Calculations on orthorhombic antiperovskite Ca$_3$SiO (Pnma, no. 62) (-0.75% uniaxial strain parallel to [100]) with vdW-DF-cx (remark: doubtful: the gap is so narrow that the bands may be crossed or inverted) yield a calculated smallest direct gap of 0.063 eV. In the lab, unstrained Ca3SiO (Pnma) shows a band gap of 0.87 eV (powder, diffuse reflectance).

With HSE06, we obtain for Rb2LaBiSe4 (P2/m) (at 1 GPa) a calculated smallest direct gap of 2.576 eV and a hole mass (harmonic mean over directions) of 0.605 m_e.

Calculations on C$_6$Br$_6$ (P2$_1$/c, no. 14) with HSE06+D3 yield a calculated smallest direct gap of 3.677 eV and a hole mass (harmonic mean over directions) of 2.267 m_e.

With HSE06, we obtain for MgC$_2$ (P4$_2$/mnm, no. 136) ((110) plane strained biaxially by -0.75%) a calculated smallest direct gap of 3.961 eV, an energy relative to the unstrained cell of 1.001 meV/atom and a mean in-plane stress, positive in tension of -1.599 GPa.

With HSE06, we obtain for TiHfPb$_2$O$_6$ (Fm$\bar{3}$m, no. 225) a calculated smallest direct gap of 3.589 eV and a hole mass (harmonic mean over directions) of 0.448 m_e.

Calculations on lithium niobate-type ZnGeO$_3$ ((11$\bar{2}$0) plane strained biaxially by -1.6%) with HSE06 yield a calculated smallest direct gap of 3.869 eV and a median energy of the optical transitions of 12.19 eV.

Calculations on r-BN (R3m, no. 160) (+3% shear, axes [1$\bar{1}$00] and [11$\bar{2}$0]) with HSE06 yield a calculated smallest direct gap of 6.108 eV. As measured, BN (hexagonal layered, P63/mmc) has a smallest direct gap of 6.36 eV (film, 300 K, photocurrent excitation spectroscopy).

With vdW-DF-cx, we obtain for SrMoS4 (I41/amd) (+1.5% biaxial strain in the (001) plane) a calculated smallest direct gap of 1.126 eV.

Calculations on MgHgS2 (Pmc21) with LDA (VWN) yield a calculated smallest direct gap of 1.038 eV.

Calculations on Tl$_3$SbBr$_6$ (Fm$\bar{3}$m, no. 225) (keeping the Cs$_3$SbBr$_6$ lattice) with HSE06@PBE yield a calculated smallest direct gap of 2.163 eV.

With HSE06@PBE, we obtain for α-cristobalite SiO$_2$ a calculated smallest direct gap of 7.407 eV. When SiO2 (P42/mnm) is measured, the optical gap is 8.75 eV (single crystal, 290 K, optical absorption threshold).

Calculations on FeAsP (P2/m, no. 10) with r2SCAN yield a calculated smallest direct gap of 0.720 eV.

With WC, we obtain for monoclinic WMgO$_4$ ((001) plane strained biaxially by -0.5%) a calculated smallest direct gap of 3.532 eV. In experiments on unstrained WMgO4 (wolframite, monoclinic, P2/c), the band gap is 4.06 eV.

Calculations on Zn$_4$CdMgO$_6$ (P3, no. 143) ((0001) plane strained biaxially by +1.5%) with HSE06 yield a calculated smallest direct gap of 2.556 eV, an energy relative to the unstrained cell of 3.444 meV/atom and a mean in-plane stress, positive in tension of 2.925 GPa.

With PBEsol, we obtain for Ga$_3$Al$_2$N$_3$As$_2$ (C2, no. 5) (+3% (001) biaxial strain, out-of-plane dimension fixed) a calculated smallest direct gap of 0.724 eV.

With PBEsol, we obtain for CdSe (P63/mmc) (started as C2/m) (remark: doubtful: the gap is so narrow that the bands may be crossed or inverted) a calculated smallest direct gap of 0.392 eV. As measured, CdSe (P63mc) has a band gap of 1.75 eV (n-type).